Computed values

tetragonal rutile tin(IV) oxide, Sn-site Na (Na_{Sn}), x_Na = 25%
functional: DFT-HSE06
remark: doubtful
computed maximum bandgap in the neighbourhood of the Fermi energy: 1.125 eV
experimental value: undoped SnO2 (P42/mnm): band gap 3.47 eV (298 K)

Al4P2AsSb [No. 38], neutral As-on-Sb antisite (As_{Sb}), calculated in a cell of 48 atoms
functional: optB88-vdW
computed maximum bandgap in the neighbourhood of the Fermi energy: 0.752 eV
computed energy separation between the highest filled and lowest empty states: 0.752 eV

InSbCl6 [No. 149]
functional: rVV10
computed maximum bandgap in the neighbourhood of the Fermi energy: 2.346 eV
computed energy separation between the highest filled and lowest empty states: 2.346 eV

InGa7P8 [Amm2]
functional: DFT-HSE06
computed maximum bandgap in the neighbourhood of the Fermi energy: 2.225 eV
computed energy separation between the highest filled and lowest empty states: 2.225 eV

Al4ZrTiO10 [Amm2], neutral Al vacancy (site 2 of 2), 48-atom cell
functional: DSH
computed maximum bandgap in the neighbourhood of the Fermi energy: 4.453 eV
computed energy separation between the highest filled and lowest empty states: 4.453 eV
M_tot per cell: 3 μ_B
maximum local spin moment: 0.818 μ_B

strontium dioxide [No. 63], Sr-site Ba (Ba_{Sr}), x_Ba = 12.5%
functional: DFT-PBEsol
computed maximum bandgap in the neighbourhood of the Fermi energy: 2.559 eV
computed energy separation between the highest filled and lowest empty states: 2.559 eV

InGaZnO4 [R3m], Fe substituting for Ga, 1 in 7
functional: r2SCAN-L
remark: doubtful
computed maximum bandgap in the neighbourhood of the Fermi energy: 1.407 eV
experimental value: undoped InGaZnO4 (R-3m): band gap 3.27 eV (powder, optical gap)

beta-trigermanium tetranitride, Ge-site Ag (Ag_{Ge}), x_Ag = 16.7%
functional: DFT-PBEsol
computed maximum bandgap in the neighbourhood of the Fermi energy: 0.390 eV
computed energy separation between the highest filled and lowest empty states: 0.000 eV

BeCd4S5 [I-4], Se substituting for S (next to 4 Cd), 1 in 15
functional: DFT-PBEsol
computed maximum bandgap in the neighbourhood of the Fermi energy: 1.428 eV
computed energy separation between the highest filled and lowest empty states: 1.428 eV

CdAl2S3Se [No. 1]
functional: DD-RSH-CAM
computed maximum bandgap in the neighbourhood of the Fermi energy: 4.197 eV
computed energy separation between the highest filled and lowest empty states: 4.197 eV

Ba2GeP2 [No. 14], Ge-site B (B_{Ge}), substituted fraction x = 1/8
functional: DFT-PBEsol
remark: doubtful: the moment doesn't fit the electron count, so bands are partly filled on this k-mesh
computed maximum bandgap in the neighbourhood of the Fermi energy: 0.285 eV
computed energy separation between the highest filled and lowest empty states: 0.000 eV

SrPbTi2O6 [C2/m], neutral Ti-on-Sr antisite, 40-atom cell
functional: DFT-HSE06
computed maximum bandgap in the neighbourhood of the Fermi energy: 2.723 eV
computed energy separation between the highest filled and lowest empty states: 0.703 eV
M_tot per cell: 2 μ_B
maximum local spin moment: 0.635 μ_B
experimental value: Pb0.5Sr0.5TiO3 (alloy): optical gap 3.55 eV (film)

Hg3Zn5S6Se2 [No. 156], neutral Se vacancy (V_{Se}) (site 1 of 2), calculated in a cell of 48 atoms
functional: vdW-DF3-opt2
computed maximum bandgap in the neighbourhood of the Fermi energy: 0.247 eV
computed energy separation between the highest filled and lowest empty states: 0.247 eV

fergusonite yttrium orthotantalate [No. 15], Ta-site Li (Li_{Ta}), substituted fraction x = 1/8
functional: DFT-HSE06
remark: doubtful: a hybrid seldom loses a moment, so this one has probably kept a false state from its start
computed maximum bandgap in the neighbourhood of the Fermi energy: 2.813 eV
computed energy separation between the highest filled and lowest empty states: 2.675 eV
M_tot per cell: 0.000 μ_B
maximum local spin moment: 0.801 μ_B
experimental value: undoped YTaO4 (C2/c): optical gap 5.0 eV (single crystal, absorption edge from Tauc plots of polarized transmittance)

TiSnS3Se, neutral Se vacancy (next to 2 Sn and 1 Ti) in a sheet, 36-atom cell
functional: DFT (LDA)
remark: doubtful
computed maximum bandgap in the neighbourhood of the Fermi energy: 0.497 eV

GaAl4NAs4 [No. 8], As-site Se (Se_{As}) (site 1 of 4), substituted fraction x = 1/20
functional: DFT-HSE06
computed maximum bandgap in the neighbourhood of the Fermi energy: 1.222 eV
computed energy separation between the highest filled and lowest empty states: 0.000 eV

Cs2HfBrI5 [No. 107]
functional: r2SCAN+rVV10
computed maximum bandgap in the neighbourhood of the Fermi energy: 2.490 eV
computed energy separation between the highest filled and lowest empty states: 2.490 eV

HfTi2O6 (hafnium titanium oxide) [No. 8], neutral Ti vacancy (V_{Ti}) (site 1 of 2), calculated in a cell of 36 atoms
functional: DD-RSH-CAM
remark: doubtful
computed maximum bandgap in the neighbourhood of the Fermi energy: 2.808 eV

Hg2SiS4 [No. 82], Hg-site Al (Al_{Hg}) (site 2 of 2), substituted fraction x = 1/10
functional: DFT (LDA)
computed maximum bandgap in the neighbourhood of the Fermi energy: 1.184 eV
computed energy separation between the highest filled and lowest empty states: 0.000 eV

CTAS (Ca3Al3Si2TaO14), neutral O vacancy (V_{O}) (next to 1 Al and 1 Si), calculated in a cell of 46 atoms
functional: DFT-r2SCAN
computed maximum bandgap in the neighbourhood of the Fermi energy: 3.947 eV
computed energy separation between the highest filled and lowest empty states: 3.947 eV

Cs2Ca2PAs [No. 99], Ca-site La (La_{Ca}), substituted fraction x = 1/8
functional: DFT-HSE06
computed maximum bandgap in the neighbourhood of the Fermi energy: 2.072 eV
computed energy separation between the highest filled and lowest empty states: 0.000 eV

MgZn5O6 (magnesium zinc oxide) [No. 6], Zn-site Ag (Ag_{Zn}) (site 3 of 5), substituted fraction x = 1/10
functional: DFT-HSE06
remark: doubtful: the run may have ended in a false, metastable or unconverged electronic or spin state
computed maximum bandgap in the neighbourhood of the Fermi energy: 1.038 eV
computed energy separation between the highest filled and lowest empty states: 0.000 eV

In6P2As3Sb [No. 1], neutral Sb-on-As antisite (Sb_{As}) (site 2 of 3), calculated in a cell of 24 atoms
functional: DFT-HSE06
computed maximum bandgap in the neighbourhood of the Fermi energy: 0.264 eV
computed energy separation between the highest filled and lowest empty states: 0.264 eV

Ga4NP2As [Pmm2]
functional: revM11
computed maximum bandgap in the neighbourhood of the Fermi energy: 5.496 eV
computed energy separation between the highest filled and lowest empty states: 5.496 eV